First-principles data

At the r2SCANh level, double perovskite Ba2MgWO6 (Fm-3m) shows a calculated smallest direct band-gap energy Eg,dir of 4.23 eV, a volumetric mass density of 7.24 g/cm^3 and an energy relative to competing phases of -53 meV/atom.

At the hybrid DFT (HSE06) level, ordered AgGaTe0.5Se1.5 (C2) shows a calculated smallest direct band-gap energy Eg,dir of 1.36 eV.

At the hybrid DFT (HSE06) level, Ga2GeSe (I-42d) shows a calculated smallest direct band-gap energy Eg,dir of 1.28 eV.

According to hybrid DFT (HSE06), CdCu2SiTe3S (Cm) has a calculated smallest direct band-gap energy Eg,dir of 1.34 eV.

According to hybrid DFT (HSE06), scandium selenite (Sc2(SeO3)3) (P63/m) has a calculated smallest direct band-gap energy Eg,dir of 5.91 eV.

According to hybrid DFT (HSE06), YCu3Te3 (R-3) has a calculated smallest direct band-gap energy Eg,dir of 1.77 eV and a calculated electronic band gap Eg with SOC included of 0.98 eV. Experimentally, YCu3Te3 (trigonal, P-3) has a band gap of 0.72 eV (thermal gap from conductivity).

At the hybrid DFT (HSE06) level, monoclinic silver antimony sulfide (C2/c) shows a calculated smallest direct band-gap energy Eg,dir of 2.28 eV and a calculated electronic band gap Eg with SOC included of 2.09 eV. In the lab, it shows a band gap of 1.7 eV (miargyrite).

According to hybrid DFT (HSE06), langasite-type Ba3Zn3TeO14P2 has a calculated smallest direct band-gap energy Eg,dir of 5.13 eV and a calculated electronic band gap Eg with SOC included of 5.05 eV.

According to hybrid DFT (HSE06), ZrPbO4 (I41/a) has a calculated smallest direct band-gap energy Eg,dir of 2.94 eV and a calculated electronic band gap Eg with SOC included of 2.97 eV.

At the DFT (r2SCAN) level, Sn2CuCoZr2 (P-4m2) shows a calculated smallest direct band-gap energy Eg,dir of 0.44 eV.

At the hybrid DFT (HSE06) level, Rb2AgNbS4 (Fddd) shows a calculated smallest direct band-gap energy Eg,dir of 3.15 eV.

At the hybrid DFT (HSE06) level, Zn2BaSi2O7 (Cmcm) shows a calculated smallest direct band-gap energy Eg,dir of 5.43 eV and a calculated electronic band gap Eg with SOC included of 5.27 eV.

At the hybrid DFT (HSE06) level, RbMgPO4 (Pnma) shows a calculated smallest direct band-gap energy Eg,dir of 6.00 eV.

At the hybrid DFT (HSE06) level, cubic neodymium oxide (remark: 4f levels left out) shows a calculated smallest direct band-gap energy Eg,dir of 5.17 eV and a calculated electronic band gap Eg with SOC included of 5.10 eV. Experimentally, Nd2O3 (C-form, Ia-3) has an optical gap of 4.0 eV (film, 298 K, UV absorption edge). Experimentally, Nd2O3 (Ia-3) has an optical gap of 4.8 eV (give or take 0.1, at an unstated temperature, by spectroscopic ellipsometry, on an epitaxial film).

According to hybrid DFT (HSE06), Ba3SrSnO6 (R-3c) has a calculated smallest direct band-gap energy Eg,dir of 4.64 eV and a calculated electronic band gap Eg with SOC included of 4.61 eV.

At the hybrid DFT (HSE06) level, KTlGeTe5 (I4/mcm) shows a calculated smallest direct band-gap energy Eg,dir of 0.17 eV and a calculated electronic band gap Eg with SOC included of 0.00 eV.

At the HSEsol level, Y2CaO4 (Fd-3m) shows a calculated smallest direct band-gap energy Eg,dir of 5.92 eV, a calculated electronic band gap Eg with SOC included of 5.80 eV, a volumetric mass density of 4.35 g/cm^3 and an energy relative to competing phases of 56 meV/atom.

At the HSE06+D3 level, TiRb2Br4F2 (I4/mmm) shows a calculated smallest direct band-gap energy Eg,dir of 2.76 eV, a calculated electronic band gap Eg with SOC included of 2.69 eV, a volumetric mass density of 3.82 g/cm^3 and an energy relative to competing phases of 35 meV/atom.

According to hybrid DFT (HSE06), Sm5CsTe8 (C2/m) (remark: 4f levels left out) has a calculated smallest direct band-gap energy Eg,dir of 1.67 eV and a calculated electronic band gap Eg with SOC included of 1.26 eV.

At the hybrid DFT (HSE06) level, NdCuS2 (P21/c) (remark: 4f levels left out) shows a calculated smallest direct band-gap energy Eg,dir of 2.05 eV and a calculated electronic band gap Eg with SOC included of 2.04 eV.

According to hybrid DFT (HSE06), CuP10 (P-1) has a calculated smallest direct band-gap energy Eg,dir of 1.72 eV.

At the hybrid DFT (HSE06) level, InLiSi2O6 pyroxene shows a calculated smallest direct band-gap energy Eg,dir of 5.84 eV and a calculated electronic band gap Eg with SOC included of 5.69 eV.

According to hybrid DFT (HSE06), InBiS3 (P21/m) has a calculated smallest direct band-gap energy Eg,dir of 2.15 eV. Experiment gives InBiS3 (Pnma) a band gap of 1.3 eV (film, 500 nm, optical absorption).

At the hybrid DFT (HSE06) level, Ga2Sr3N4 (C2/c) shows a calculated smallest direct band-gap energy Eg,dir of 2.77 eV, a calculated electronic band gap Eg with SOC included of 2.77 eV, a volumetric mass density of 5.42 g/cm^3 and an energy relative to competing phases of 14 meV/atom. In the lab, Ga2Sr3N4 (orthorhombic) shows a density of 5.204 g/cm³ (calculated from X-ray cell).

According to r2SCANh, stannite Cu2CdSiTe4 (I-42m) has a calculated smallest direct band-gap energy Eg,dir of 1.32 eV, a volumetric mass density of 5.78 g/cm^3 and an energy relative to competing phases of -4 meV/atom. As measured, it has a density of 5.8811 g/cm³ (tetragonal, calculated from X-ray cell).

According to hybrid DFT (HSE06), BiGdS3 (R3c) has a calculated smallest direct band-gap energy Eg,dir of 2.41 eV.

According to hybrid DFT (HSE06), thallium gallium diselenide (TlGaSe2) (I4/mcm) has a calculated smallest direct band-gap energy Eg,dir of 1.03 eV and a calculated electronic band gap Eg with SOC included of 0.83 eV. As measured, TlGaSe2 (C2/c) has a band gap of 1.93 eV.

According to hybrid DFT (HSE06), orthoenstatite magnesium metasilicate has a calculated smallest direct band-gap energy Eg,dir of 6.77 eV. In the lab, it shows a band gap of 8.8 eV (enstatite, 300 K, normal-incidence specular reflectance).

At the hybrid DFT (HSE06) level, K2MgWO10P2 (P1) shows a calculated smallest direct band-gap energy Eg,dir of 4.76 eV.

At the hybrid DFT (HSE06) level, indium gallium zinc oxide (ZnInGaO4) (R3m) shows a calculated smallest direct band-gap energy Eg,dir of 3.01 eV and a calculated electronic band gap Eg with SOC included of 3.00 eV. In the lab, ZnInGaO4 (R-3m) shows a band gap of 3.27 eV (powder, optical gap) and a band gap of 3.5 eV (single crystal).

At the hybrid DFT (HSE06) level, BeHg4Se5 (I-4) shows a calculated smallest direct band-gap energy Eg,dir of 0.58 eV and a calculated electronic band gap Eg with SOC included of 0.45 eV.

According to hybrid DFT (HSE06), As4Se4 (P21/c) has a calculated smallest direct band-gap energy Eg,dir of 2.15 eV and a calculated electronic band gap Eg with SOC included of 1.78 eV. When As4Se4 (amorphous) is measured, the optical gap is 2.0 eV (approximate).